When CsPbClBr2 (space group P4/mmm) is calculated with GGA-PBE, the cell length a is 5.876 angstrom, the cell length c is 12.03 angstrom, the density ρ is 4.280 g/cc, the average nearest-neighbor distance is 3.183 angstrom, the min. Br–1NN distance is 2.938 angstrom and the longest Br–X distance (X = first-shell neighbor) is 3.028 angstrom.

When Gd2MoO8Si (space group I-4) is calculated with GGA-PBEsol, the cell length a is 5.065 angstrom, the cell length c is 11.06 angstrom, the density ρ is 6.631 g/cc and the average nearest-neighbor distance is 1.827 angstrom.

When InPbTe (space group R-3m) is calculated with rev-vdW-DF2, the cell length a is 4.540 angstrom, the cell length c is 38.64 angstrom, the density ρ is 6.494 g/cc, the average nearest-neighbor distance is 2.925 angstrom, the min. Te–1NN distance is 2.926 angstrom and the longest Te–X distance (X = first-shell neighbor) is 2.926 angstrom.

When MgZnO2 (space group P3m1) (P3m1 order with 38% unlike pairs) is calculated with GGA-PBE, the cell length a is 3.299 angstrom, the cell length c is 20.85 angstrom, the density ρ is 4.113 g/cc and the average nearest-neighbor distance is 1.996 angstrom.

We ran r²SCAN on CuAu-ordered GaInSb2 (space group P-4m2) (at 1.5 GPa) and found that its cell length a is 4.437 angstrom, its cell length c is 6.312 angstrom, its density ρ is 5.721 g/cc, its average nearest-neighbor distance is 2.692 angstrom and its average of the 4 shortest interatomic distances from the Sb site is 2.724 angstrom.

When unstrained AuCeSn (P63mc) is measured, a = 4.727, c = 7.716 Å (diffraction). We ran GGA-PBEsol on AuCeSn (space group P63mc) (+1% strain applied along the [0001] axis) and found that its cell length a is 4.723 angstrom, its cell length c is 7.477 angstrom, its density ρ is 10.48 g/cc, its average nearest-neighbor distance is 2.889 angstrom, its min. Ce–1NN distance is 3.058 angstrom and its longest Ce–X distance (X = first-shell neighbor) is 3.738 angstrom.

We ran GGA-PBE on B2CoFe3 (space group Fmm2) (+1.6% strain applied along the [010] axis) and found that its cell length a is 4.194 angstrom, its lattice constant b is 7.199 angstrom, its cell length c is 7.121 angstrom, its density ρ is 7.665 g/cc, its average nearest-neighbor distance is 2.138 angstrom and its min. Co–1NN distance is 2.161 angstrom.

In the lab, unstrained CSi (8H1 (ccch stacking), P63mc) shows a = 3.079, c = 20.147 Å. In the lab, unstrained CSi (α (hexagonal), P63mc) shows a density of 3.211 g/cm³. When 8H-CSi (+0.5% strain applied along the [1-100] axis) is calculated with GGA-PBE, the cell length a is 3.106 angstrom, the cell length c is 20.23 angstrom, the density ρ is 3.160 g/cc, the average nearest-neighbor distance is 1.897 angstrom, the min. C–1NN distance is 1.896 angstrom and the longest C–X distance (X = first-shell neighbor) is 1.903 angstrom.

When SnSi4Ge5 (space group Imm2) is calculated with GGA-PBEsol, the cell length a is 3.999 angstrom, the lattice constant b is 20.02 angstrom, the cell length c is 5.661 angstrom, the density ρ is 4.355 g/cc and the average nearest-neighbor distance is 2.422 angstrom.

Experimentally, PtS (P42/mmc) has a = 3.48, c = 6.11 Å (tetragonal, X-ray diffraction) and a density of 10.25 g/cm³ (tetragonal, 298 K). We ran GGA-PBEsol on PtS (space group P42/mmc) and found that its cell length a is 3.475 angstrom, its cell length c is 6.067 angstrom, its density ρ is 10.29 g/cc, its average nearest-neighbor distance is 2.306 angstrom, its min. Pt–1NN distance is 2.306 angstrom and its longest Pt–X distance (X = first-shell neighbor) is 2.306 angstrom.

Experiment gives OPb (P4/nmm) a = 3.968, c = 4.999 Å (77 K, diffraction) and a density of 9.334 g/cm³ (litharge, tetragonal, X-ray). When α-OPb is calculated with rev-vdW-DF2, the cell length a is 4.033 angstrom, the cell length c is 5.039 angstrom, the density ρ is 9.046 g/cc and the average nearest-neighbor distance is 2.341 angstrom.

We ran r²SCAN on GeO6Si2 (space group C222) and found that its cell length a is 5.119 angstrom, its lattice constant b is 9.025 angstrom, its cell length c is 5.658 angstrom, its density ρ is 2.856 g/cc, its average nearest-neighbor distance is 1.623 angstrom and its min. Ge–1NN distance is 1.727 angstrom.